DFT-r2SCAN predicts that BaAu5 in P6/mmm has an atomic volume of 22 Å^3/atom. In experiments on it, the volume is 21.23 Å³/atom (diffraction).